Calculated properties

D022 tantalum trialuminide [I4/mmm, no. 139]
functional: PBE
volume: 15.9 Å³/atom
experiment: volume = 15.75 Å³/atom (293 K, diffraction)

rock-salt SrTe [Fm-3m]
functional: PBEsol
volume: 36.0 Å³/atom

L1₁-ordered PtCu
functional: r2SCAN
volume: 13.6 Å³/atom

ordered Al$_{0.25}$Ga$_{0.75}$P [P$\bar{4}$3m, no. 215]
functional: PET-OMAD-S (machine-learned potential)
volume: 20.2 Å³/atom

MoAg2 [Immm]
functional: PBEsol
volume: 16.1 Å³/atom

antifluorite sodium sulfide, +1% biaxial strain in the (001) plane
functional: vdW-DF
volume: 24.8 Å³/atom
experiment: unstrained Na2S (Fm-3m): volume = 23.39 Å³/atom (diffraction)

LiAlSi [F$\bar{4}$3m, no. 216], -1% biaxial strain in the (110) plane
functional: PBEsol+D3(BJ)
volume: 16.3 Å³/atom
experiment: unstrained LiAlSi (F-43m): volume = 17.38 Å³/atom (diffraction)

InBNP [P3m1, no. 156]
functional: LDA
volume: 13.3 Å³/atom